First-principles data

When the (110) surface of Y2Ir3Si5 in Ibam (ending in Si over 2 Ir) is calculated with r2SCAN, the work function is 4.8 eV.

When a (10-14) slab of Ba2NiTeO6 in R-3m, No. 166 (a half-occupied layer of Ba termination above O, from the bulk band edges) is calculated with r2SCAN+U, the electron affinity is 1.4 eV.

When the point defect S_O in K3VO3S in P21/m, No. 11 (site 2e at 0.69 0.25 0.52) is calculated with r2SCAN with HSE06 band edges (remark: further charges may be stable), the unpaired electrons (charge +2) is 0.00, the unpaired electrons (charge +1) is 1 and the unpaired electrons (charge 0) is 0.00.

When EuNbO3 in Imma is calculated with r2SCAN, the volume is 13 Å³/atom. Measurements on EuNbO3 (Imma) find a volume of 12.92 Å³/atom (90 K, diffraction).

We ran r2SCAN with HSE06 band edges on the point defect F_i in SrZrF6 in Cmme, No. 67 and found that its unpaired electrons (charge +1) is 0.00, its unpaired electrons (charge 0) is 1 and its unpaired electrons (charge -1) is 0.00.

We ran r2SCAN on a (100) slab of CaNiSi2 in Cmcm, No. 63 (CaNiSi2 termination above CaNiSi2) and found that its outer atoms move out from slab middle (Ca) is 0.04 Å and its outer atoms move out from slab middle (Ni) is -0.16 Å.

We ran HSE06 on a (100) slab of Na2Mg2FeH8 in Pbam, No. 55 (2 H termination above H, from the bulk band edges) and found that its ionization energy is 5.5 eV.

We ran HSE06 on the (10-4) surface of ReO2F3 in P21/c (ending in O0.5F0.5 (out of ReO2F2) over Re0.5O0.5F0.5 (out of ReO2F2), half a plane of F, half a plane of F, Re0.5O1.5F1.5 (out of ReO2F2), ReO1.5F1.5 (out of ReO2F2) and F, from the bulk band edges) and found that its electron affinity is 5.1 eV.